Calculated properties

* Ag2 Ba1 S4 Si1 [I222]: r²SCAN+rVV10 mean atomic volume 22.7 Å³/atom
* Ag3 F8 [C2/m]: r²SCAN density 4.29 g cm⁻³, signed distance to the hull of all other phases (positive above) 25 meV atom⁻¹, energy of cohesion 2.62 eV atom⁻¹
* NiCo3FeSe5 [C2]: r²SCAN mean atomic volume 20.9 Å³/atom
* Ge2 P1 Pd6 [P-62m]: r²SCAN E_form -0.52 eV atom⁻¹
* Al5 Cr3 Mn4 O16 [P2]: r²SCAN mean atomic volume 10.1 Å³/atom
* Au2 Ba1 F4 [P4/mmm]: r²SCAN+rVV10 density 7.69 g cm⁻³, signed distance to the hull of all other phases (positive above) 106 meV atom⁻¹, energy of cohesion 4.12 eV atom⁻¹
* As1 La2 P1 Pt2 [P-3m1]: r²SCAN density 9.78 g cm⁻³, signed distance to the hull of all other phases (positive above) 9 meV atom⁻¹, energy of cohesion 5.75 eV atom⁻¹, density of states at the Fermi level 0.24 per eV per atom
* ErAgGe [P-62m]: PBE mean atomic volume 20.5 Å³/atom [experiment: volume 20.03 Å³/atom (diffraction)]
* Au3 Mn1 [Pmmn]: r²SCAN E_form -0.23 eV atom⁻¹
* ThNiSn [F-43m]: r²SCAN density 9.63 g cm⁻³, signed distance to the hull of all other phases (positive above) -107 meV atom⁻¹, energy of cohesion 5.35 eV atom⁻¹
* Cr1 F6 Mo1 [P21/c]: r²SCAN+U fit to orders magnon bandwidth from energy mapping 12 meV, θCW (fit to energies of magnetic configurations) -35 K, magnon speed from a fit to the energies of magnetic configurations 1.5 km/s, mean-field Néel temperature T_N from energy mapping 56 K
* Ba2 Cu1 O10 Ta3 [P4/mmm]: r²SCAN+rVV10 mean atomic volume 15.7 Å³/atom